| crystal | symmetry | functional | formation energy [eV/atom] | experimental value |
|---|---|---|---|---|
| orthorhombic Nb2PdSn | Immm | r2SCAN meta-GGA | -0.3 | - |
| monoclinic Mg(NO3)3 | Cc | r2SCAN meta-GGA | -0.6 | - |
| LaPt2Si2 | P4/nmm | r2SCAN meta-GGA | -1.2 | - |
| Fe3Ni3Ga2 | Pmmm | r2SCAN meta-GGA | -0.2 | - |
| orthorhombic RbUSbO6 | Imma | r2SCAN meta-GGA | -2.5 | - |
| monoclinic Ba4CuRe2O12 | C2/m | r²SCAN+U | -2.5 | - |
| orthorhombic Sc2S2ICl | Pmm2 | r²SCAN+rVV10 | -2.1 | - |
| hexagonal TlBi2 | P6/mmm | r²SCAN+rVV10 | 0.0 | - |
| NaLiCeF6 | P-31c | r2SCAN meta-GGA | -3.6 | - |
| tetragonal ScNiPdSi3 | I4/mmm | r2SCAN meta-GGA | -0.7 | - |
| orthorhombic Ca3Mg2Al | Cmmm | r2SCAN meta-GGA | -0.1 | - |
| La3FeGa5 | P-62m | r2SCAN meta-GGA | -0.5 | - |
| rhombohedral CrIrF6 | R-3 | r²SCAN+U | -2.3 | - |
| orthorhombic Pd8Sn2B | Immm | r2SCAN meta-GGA | -0.4 | - |
| layered LiFeO2 | - | r²SCAN+U | -1.9 | LiFeO2 (alloy, Fm-3m): formation enthalpy = -750.7 kJ/mol (solution calorimetry) |
| tetragonal NiPt8 | I4/mmm | r2SCAN meta-GGA | 0.0 | - |
| C7H9CoNO7 | P-1 | r²SCAN+U+rVV10 | -0.7 | - |
| cubic La6Sn2CN | Fm-3m | r2SCAN meta-GGA | -0.9 | - |
| monoclinic CaY3Ir | P21/m | r2SCAN meta-GGA | -0.4 | - |
| monoclinic IrV5Te12 | Cm | r²SCAN+rVV10 | -0.4 | - |
| orthorhombic Au3InSn | Pmmn | r2SCAN meta-GGA | -0.1 | - |
| tetragonal NbRh | P4/mmm | r2SCAN meta-GGA | -0.5 | - |
| SrPaUS6 | P-31c | r²SCAN+rVV10 | -1.8 | - |
| monoclinic Rb2Ce2VSe6 | C2/m | r²SCAN+rVV10 | -1.6 | - |
| trigonal MnVAsO6 | P-31c | r²SCAN+U | -1.9 | - |
| tetragonal Nb5W4Fe | P4/mmm | r2SCAN meta-GGA | 0.0 | - |
| tetragonal MgFe4B4 | P42/n | r2SCAN meta-GGA | -0.2 | - |
| monoclinic Cr4Mn2Ga3N3 | C2/c | r2SCAN meta-GGA | -0.5 | - |
| orthorhombic CoPd5 | Cmmm | r2SCAN meta-GGA | 0.0 | - |
| rhombohedral Rb3Ce3TiTe8 | R-3m | r²SCAN+rVV10 | -1.4 | - |
| tetragonal Ba3Ag2Zn | P4/mmm | r2SCAN meta-GGA | -0.2 | - |
| tetragonal MnPd4Zn5 | P4/mmm | r2SCAN meta-GGA | -0.5 | - |